Simulation summary

Task: estimate the r2SCAN+D3(BJ) result for ScHBr2 in P63/mmc.
Answer: lowest optical phonon at the zone centre (negative if imaginary) 18.97 cm⁻¹

Task: estimate the r2SCAN meta-GGA result for MgCd3S4 in P-4m2.
Answer: lowest optical phonon at the zone centre (negative if imaginary) 48.58 cm⁻¹, mean lattice thermal conductivity at 300 K 8.999 W/(m K), lattice thermal conductivity across the c axis at 300 K 9.806 W/(m K) and mean lattice thermal conductivity at 300 K with a single isotope of each element 9.272 W/(m K)

Task: estimate the PET-OMat-S (machine-learned potential) result for La2AuAg3 in Pmm2 (at 4 GPa).
Answer: lowest optical phonon at the zone centre (negative if imaginary) 55.61 cm⁻¹

Q: What does SevenNet-0 (machine-learned potential) give for CuLa2Si in Amm2, #38?
A: The lowest optical phonon at the zone centre (negative if imaginary) is 63.87 cm⁻¹.

Task: estimate the DFT (PBEsol) result for AlAu2CdGaS8Zn3 in P1, #1.
Answer: lowest optical phonon at the zone centre (negative if imaginary) 18.78 cm⁻¹

Task: estimate the SevenNet-0 (machine-learned potential) result for AsIn6P4Sb in Cm, #8 (+3% biaxial strain in the (010) plane, other dimensions held).
Answer: lowest optical phonon at the zone centre (negative if imaginary) 40.38 cm⁻¹

Q: What does HSE06 hybrid DFT give for AgPt3 in Cmmm, #65?
A: The lowest optical phonon at the zone centre (negative if imaginary) is 86.98 cm⁻¹.

Task: estimate the SOGGA11 result for AuBSe2 in I-42d, #122.
Answer: lowest optical phonon at the zone centre (negative if imaginary) -29.67 cm⁻¹

Q: What does N12 give for InGaAsSb in Pmm2?
A: The lowest optical phonon at the zone centre (negative if imaginary) is 36.26 cm⁻¹.

Task: estimate the PET-OMat-S (machine-learned potential) result for HgIn2Te2 in P2_1/m, #11.
Answer: lowest optical phonon at the zone centre (negative if imaginary) 17.11 cm⁻¹

Task: estimate the r2SCAN meta-GGA result for CdSnF6 in Fm-3m (at 16 GPa).
Answer: lowest optical phonon at the zone centre (negative if imaginary) -154.8 cm⁻¹, mean electronic relative permittivity 2.030, long-wavelength refractive index (mean over directions) 1.425 and birefringence (extraordinary less ordinary index) 0.000

Task: estimate the SevenNet-l3i5 (machine-learned potential) result for Cu5Rh in P4/mmm, #123.
Answer: lowest optical phonon at the zone centre (negative if imaginary) 89.75 cm⁻¹

Q: What does DFT (PBEsol) give for MgSe2Te2Zn3 in Amm2, #38?
A: The lowest optical phonon at the zone centre (negative if imaginary) is 40.68 cm⁻¹.

Q: What does PET-OMat-S (machine-learned potential) give for Ag2AlPd2 in I4/mmm, #139?
A: The lowest optical phonon at the zone centre (negative if imaginary) is 78.94 cm⁻¹.

Q: What does DFT-LDA give for CsHO in Cmc21 (+3% biaxial strain in the (001) plane)?
A: The lowest optical phonon at the zone centre (negative if imaginary) is 67.50 cm⁻¹.

Q: What does DFT (PBEsol) give for MgGeP2 in I-42d?
A: The lowest optical phonon at the zone centre (negative if imaginary) is 99.46 cm⁻¹, the mean lattice thermal conductivity at 300 K is 15.85 W/(m K), the lattice thermal conductivity across the c axis at 300 K is 15.21 W/(m K), the lattice thermal conductivity along the c axis at 300 K is 17.14 W/(m K) and the mean lattice thermal conductivity at 300 K with a single isotope of each element is 16.47 W/(m K).

Task: estimate the r2SCAN meta-GGA result for half-Heusler ZrNiGe in F-43m (-1.5% biaxial strain in the (001) plane).
Answer: lowest optical phonon at the zone centre (negative if imaginary) 210.2 cm⁻¹, mean lattice thermal conductivity at 300 K 20.93 W/(m K), lattice thermal conductivity across the c axis at 300 K 21.30 W/(m K), lattice thermal conductivity along the c axis at 300 K 20.21 W/(m K) and mean lattice thermal conductivity at 300 K with a single isotope of each element 24.56 W/(m K)

Q: What does r2SCAN+rVV10 give for At2Pb in P6_3mc, #186 (-1.2% uniaxial strain along [11-20])?
A: The lowest optical phonon at the zone centre (negative if imaginary) is 13.29 cm⁻¹.

Task: estimate the r2SCAN meta-GGA result for S5Sr6Te in C2/m, #12 (on the lattice of Ba6S5Te).
Answer: lowest optical phonon at the zone centre (negative if imaginary) 48.79 cm⁻¹

Q: What does r2SCAN meta-GGA give for layered LCO in R-3m, #166?
A: The lowest optical phonon at the zone centre (negative if imaginary) is 248.4 cm⁻¹, the mean lattice thermal conductivity at 300 K is 32.43 W/(m K), the lattice thermal conductivity across the c axis at 300 K is 44.17 W/(m K), the lattice thermal conductivity along the c axis at 300 K is 8.956 W/(m K) and the mean lattice thermal conductivity at 300 K with a single isotope of each element is 33.14 W/(m K).
Experimentally, it has a thermal conductivity of 4 W/(m K) (polycrystal, 280 K, steady-state).

Q: What does rVV10 give for InSiTe3 in P-31m, #162?
A: The lowest optical phonon at the zone centre (negative if imaginary) is 26.33 cm⁻¹.

Task: estimate the r2SCAN meta-GGA result for BaMg4SiSn2 in P4/mmm, #123.
Answer: lowest optical phonon at the zone centre (negative if imaginary) 57.32 cm⁻¹

Q: What does DFT (PBEsol) give for FrLuSe2 in R-3m, #166 (+1.6% biaxial strain in the (10-10) plane, other dimensions held)?
A: The lowest optical phonon at the zone centre (negative if imaginary) is 40.30 cm⁻¹, the mean electronic relative permittivity is 6.150 and the long-wavelength refractive index (mean over directions) is 2.480.

Q: What does MACE-MPA-0 (machine-learned potential) give for C5Si3Zr2 in I-4m2, #119?
A: The lowest optical phonon at the zone centre (negative if imaginary) is 70.78 cm⁻¹.